PBE+D3(BJ) gives RuBr3 (space group P63/mcm) (-2.4% biaxial strain in the (0001) plane) a theoretical energy band gap of 0.00 eV.
DFT (PBEsol) predicts that Sn2GeSiO8 (space group Cmm2) (-3.6% biaxial strain in the (010) plane) has a theoretical energy band gap of 2.15 eV.
As measured, KSnAs (P63mc) has an optical gap of 0.65 eV (from a Tauc plot for an indirect gap, at an unstated temperature, by diffuse reflectance). GW (G0W0 from PBE) predicts that KSnAs (space group P63mc) has a theoretical energy band gap of 0.55 eV.
HSEsol predicts that GeSiN2O (space group P21) (+2.25% biaxial strain in the (100) plane) has a theoretical energy band gap of 4.82 eV.
Experimentally, BaTiO3 (P4mm) has a band gap of 3.3 eV (perovskite, approximate). PBE0 gives tetragonal BaTiO3 (space group P4mm) a theoretical energy band gap of 4.08 eV.
RPBE predicts that NbTiO4 (space group I-4m2) ((001) biaxial strain, ε_∥ = +3.6%, ε_⊥ = 0) has a theoretical energy band gap of 0.00 eV.
HSE06 hybrid DFT gives a two-dimensional structure of CdCl2 (cadmium dichloride) a theoretical energy band gap of 5.29 eV.
PBE+D3(BJ) predicts that ReHfS3Se (space group P3m1) ([1-100]–[0001] shear strain: +4.5%) has a theoretical energy band gap of 0.00 eV.
DFT-LDA gives TaZrSiGe (space group Pmmm) (at 12 GPa) a theoretical energy band gap of 0.00 eV.
HSE06@PBE gives HfSi3O8 (space group C2) a theoretical energy band gap of 6.88 eV.
r2SCAN meta-GGA predicts that HfLi7O6 (space group R3) has a theoretical energy band gap of 0.00 eV.
Measurements on Bi2Te2Se (R-3m) find a band gap of 0.3 eV (n-type). PBE+D3(BJ) gives Bi2Te2Se (space group R-3m) (remark: doubtful: the gap is so narrow that the bands may be crossed or inverted) a theoretical energy band gap of 0.05 eV.